Simulation summary

[CAM-B3LYP] BaMgO8Si2Sr2 [No. 164]: lowest zone-center optical phonon frequency (negative if imaginary) = 70.12 cm-1
[BLYP] Mg-Zr-Ir-Tl compound MgZrIrTl [No. 216]: formation energy from the elements = -0.20 eV/atom
[r2SCANh] AgCdVSO3 [P1]: cell volume per atom = 18.1 Å³ per atom
[hybrid DFT (HSE06)] strontium calcium bismuth sulfide (Sr2Ca2Bi2S) [No. 139], ε_[001] = -1.5%, uniaxial: computed minimum vertical band gap = 1.156 eV, strain energy per atom = 1.999 meV/atom, applied uniaxial stress (σ > 0 for tension) = -1.279 GPa
[DFT (r2SCAN)] K2Ag2ThS4 [C2/m]: computed minimum vertical band gap = 1.908 eV
[r2SCAN+rVV10] Cr-Rh-Cu-Ga compound CrRh4CuGa2 [No. 123], pressurized to 10 GPa: magnetization M = 0.00 μB per atom
[DFT (PBEsol)] Ta-Pt compound Ta5Pt [No. 65], at the lattice parameters of V5Pt: lowest zone-center optical phonon frequency (negative if imaginary) = 122.4 cm-1
[hybrid DFT (HSE06)] ordered Ge0.625Si0.375 [No. 8] (remark: without LO-TO splitting): maximum zone-center phonon frequency (no LO-TO splitting) = 416 cm-1
[BEEF-vdW] barium strontium tantalum oxide (Ba3SrTa2O9) [No. 164]: formation energy from the elements = -3.09 eV/atom
[hybrid DFT (HSE06)] Ba3STe2 [No. 164]: computed VBM–CBM gap = 2.35 eV
[DFT-LDA] PbSnSSe [R3m]: cell volume per atom = 25.1 Å³ per atom
[hybrid DFT (HSE06)] AsB2N [No. 31]: formation energy from the elements = 0.03 eV/atom
[LAK] niobium gallium carbide (Nb2GaC) [No. 160]: average DOS within approximately ±0.2 eV of the Fermi level = 0.373 states/eV per atom, Fermi-surface average of v_F = 5.060 10⁵ m/s
[DFT (r2SCAN)] copper phosphide (Cu2P) [No. 225]: a-axis length = 5.445 Å, ρ_calc = 6.503 g/cm3, mean nearest-neighbour distance = 2.358 Å, Cu–neighbour distance averaged over the 4 closest atoms = 2.358 Å [measured: Cu2P (phase not stated): density = 6.4 g/cm³]
[DFT (r2SCAN)] Mg-Ag-Al compound Mg4AgAl [No. 97]: cell volume per atom = 20.6 Å³ per atom
[DFT (PBEsol)] rhombohedral KNbO3 [R3m] (remark: without LO-TO splitting): maximum zone-center phonon frequency (no LO-TO splitting) = 568 cm-1 [measured: highest zone-centre phonon = 600 cm⁻¹ (A1(TO) frequency)]